At the HSE06 level, Sr2Fe2OSe2F2 (No. 139) shows a calculated minimum direct band gap of 3.06 eV. At the HSE06 level, bismuth sulfide chloride (No. 186) shows a calculated minimum direct band gap of 2.38 eV. As measured, BiSCl (SbSI type, Pnma) has a band gap of 1.89 eV. According to HSE06, vanadium molybdenum oxide (V2MoO8) (No. 164) has a calculated minimum direct band gap of 2.62 eV. At the HSE06 level, silver(I) selenide (No. 90) shows a calculated minimum direct band gap of 1.34 eV. In the lab, Ag2Se (P212121) shows a band gap of 0.15 eV. At the r2SCAN+rVV10 level, copper indium tin sulfide (CuInSnS4) (No. 74) shows a calculated minimum direct band gap of 0.84 eV. As measured, CuInSnS4 (I-4) has a band gap of 1.4 eV (nanostructure, UV-vis absorption). At the PBE level, cesium chromium fluoride (CsCrF4) (No. 189) shows a calculated minimum direct band gap of 1.59 eV. According to r2SCAN+rVV10, thallium gold fluoride (TlAuF6) (No. 92) has a calculated minimum direct band gap of 2.32 eV. At the HSE06 level, LaHfN2F (Imma) shows a calculated minimum direct band gap of 2.69 eV and a D_calc of 8.37 g/cm^3. According to HSE06, thallium(I) perrhenate (No. 141) has a calculated minimum direct band gap of 4.29 eV. According to HSE06, T-yttrium tantalate has a calculated minimum direct band gap of 6.36 eV. As measured, YTaO4 (C2/c) has an optical gap of 5.0 eV (single crystal, absorption edge from Tauc plots of polarized transmittance). According to r2SCAN+U, manganese tin tungsten oxide (MnSnWO6) (No. 102) has a calculated minimum direct band gap of 1.49 eV. At the r2SCAN+U level, lithium manganese fluoride (Li2Mn3F12) (No. 35) shows a calculated minimum direct band gap of 0.95 eV.